Crystal  Space group  Case  Functional  Volume [Å³/atom]  experiment
ZnHgWO$_{4}$  Cc, No. 9  -  PBEsol  14.7  -
PdSe$_{2}$Br$_{6}$  P-1, No. 2  -  HSE06+D3  32.6  -
GeIBr  Pmn21  -  r2SCAN+rVV10  34.0  -
Ga3PAsN  Imm2  -  r2SCAN+SOC  17.6  -
Hf$_{4}$N  Pm-3m, No. 221  -1.5% uniaxial strain along [001]  PBEsol  17.5  -
Hg$_{2}$Cu$_{3}$  C2/m, No. 12  -  HSE06  15.7  -
MgIn2  R32  -  LDA  23.6  -
NiPtF$_{6}$  R-3, No. 148  +0.75% biaxial strain in the (10-10) plane  r2SCAN+rVV10  11.6  unstrained NiPtF6 (R-3): volume = 12.00 Å³/atom (diffraction)
Sn$_{7}$C  Amm2, No. 38  -  HISS  29.2  -
3R-MoSe$_{2}$  -  -1.2% biaxial strain in the (0001) plane  rev-vdW-DF2  20.2  -
6H-SiC  P6$_{3}$mc, No. 186  +2.4% biaxial strain in the (0001) plane  PET-OMat-S (machine-learned potential)  11.0  unstrained SiC (6-layer polytype, P63mc): volume = 10.36 Å³/atom (diffraction)
Li2Ca2SbBi  P-6m2  -  rVV10  25.6  -